Computed values

## SrAg₂Se₂ (P-3m1)
GGA-PBEsol results
bulk modulus: 57 GPa

## In3AlSb3As (Pmm2)
r²SCAN results
remark: doubtful: the gap is so narrow that the bands may be inverted
mean electron mass: 0.03 electron masses

## Sr5Te3SSe (Cm)
r²SCAN results
hole mass (harmonic mean over directions): 0.438 m_e
shear modulus (Hill average): 25.50 GPa
Young's modulus (Hill average): 62.80 GPa
highest zone-centre vibration of the computed cell: 188.0 cm⁻¹
energy of mixing from Sr5S4Se and Sr5Te4Se in the C2/m structure: 23.45 meV/atom
Poisson's ratio (Hill average): 0.231

## Ta₃In (Cmmm)
r²SCAN results
density of states within about 0.2 eV of the Fermi level: 0.832 states/eV per atom
mean Fermi velocity: 4.244 10⁵ m/s
Drude plasma energy (mean over directions): 5.200 eV
resistivity times mean free path, ρλ (mean over directions): 9.722 10⁻¹⁶ Ω m²
energy relative to the P4/mmm structure: 48.20 meV/atom

## B₆AsP₃Sb₂ (P1)
optB86b-vdW results
hole mass (harmonic mean over directions): 0.271 m_e

## SnGe₂Si₅ (I-42m)
GGA-PBEsol results
lowest optical phonon at the zone centre (negative if imaginary): 85.40 cm⁻¹

## Lu₁₀PN (P2/m)
GGA-PBEsol results
mean distance from the Lu site to its first shell of neighbours: 3.312 Å

## RbHS (rubidium hydrogen sulfide) (R3m), at a pressure of 3 GPa
r2SCAN+D3(BJ) results
static permittivity: 5

## CaSb2ZrO6 (R3)
HSE results
calculated smallest direct gap: 4.554 eV

## KNbO3 (Amm2), -0.8% biaxial strain in the (010) plane
r2SCAN+D3(BJ)-ATM results
static permittivity: 76
lab value: unstrained KNbO3 (Amm2): static permittivity = 1000 (single crystal, component paired with r42)

## SrCaSc4O8 (F-43m), +1.5% biaxial strain in the (110) plane
HSE results
volume: 14 Å³ per atom

## Ga₄BSb₅ (I-4m2)
PET-OMat-S+D3(BJ) (machine-learned potential) results
bulk modulus: 58 GPa

## MgAl₂TiO₆ (R3)
HSE results
lattice constant a: 4.909 Å
lattice constant c: 13.25 Å
density: 4.001 g/cm³
mean distance to the nearest neighbour: 1.884 Å
shortest distance from Ti to its first shell of neighbours: 1.895 Å
longest distance from Ti to its first shell of neighbours: 2.028 Å

## Ba₂AgSb (R3m)
PET-MAD-S 1.6+D3(BJ) (machine-learned potential) results
volume: 43 Å³ per atom

## tetragonal iron hemiboride, at a pressure of 16 GPa
GGA-PBEsol results
remark: without LO-TO splitting
top optical phonon: 634 cm⁻¹

## Cu₂CdGeS₂Te₂ (Fmm2)
GGA-PBEsol results
bulk modulus: 63 GPa

## Ca₄As₂ClBr (P2/m)
GGA-PBEsol results
volume: 27 Å³ per atom

## Ru₃Zn (P4/mmm), in the unit cell of Co₃Zn
LDA results
density of states within about 0.2 eV of the Fermi level: 0.861 states/eV per atom
mean Fermi velocity: 4.858 10⁵ m/s

## MgZn₃SSe₃ (Cm)
HSE results
calculated smallest direct gap: 2.701 eV

## AgSn₂ (Fm-3m), biaxially strained by -1.6% in the (111) plane
HSEsol results
volume: 25 Å³ per atom

## Tl2AlH5 (P4/mmm)
HSE results
elastic constant C13: 17.65 GPa
elastic constant C33: 59.66 GPa
elastic constant C44: 10.36 GPa
Poisson's ratio (Hill average): 0.287
longitudinal speed of sound in a polycrystal: 2.623 km/s
transverse speed of sound in a polycrystal: 1.432 km/s

## Cu₂AlGaS₄ (I-4)
r²SCAN results
lowest optical phonon at the zone centre (negative if imaginary): 83.02 cm⁻¹

## SrRhGe2Si (I4mm)
N12 results
calculated band gap: 0.0 eV

## In₂Ga₂AlSb₅ (I-4m2)
r2SCAN+rVV10 results
calculated smallest direct gap: 0.503 eV

## CrPdNi₄ (F-43m)
HSE results
remark: not the ground state
volume: 13 Å³ per atom

## In₂AlAs₂Sb (Imm2)
GGA-PBEsol results
shear modulus (Hill average): 27.07 GPa
Young's modulus (Hill average): 69.69 GPa
Poisson's ratio (Hill average): 0.287
Vickers hardness (empirical estimate): 4.087 GPa
longitudinal speed of sound in a polycrystal: 4.195 km/s
transverse speed of sound in a polycrystal: 2.292 km/s

## GaPOTeSe₂ (P1)
r²SCAN results
mean electron mass: 0.82 electron masses

## InP (indium(III) phosphide) (P6₃/mmc), at a pressure of 2 GPa
r2SCAN+rVV10 results
volume: 20 Å³ per atom
lab value: InP (F-43m) at ambient pressure: volume = 25.27 Å³/atom (diffraction)

## RbNaZn₂As₂ (P-3m1)
GAM results
bulk modulus: 26 GPa

## zincblende mercuric selenide (F-43m), biaxially strained by -1% in the (111) plane
Stillinger-Weber (force field) results
volume: 28 Å³ per atom
lab value: unstrained HgSe (F-43m): volume = 28.07 Å³/atom (diffraction)

## Ca2InPN4 (Pmn21)
r²SCAN results
mean electron mass: 0.28 electron masses

## Zr₂PdAu₃Al₂ (P3m1)
GGA-PBEsol results
energy of formation: -0.7 eV per atom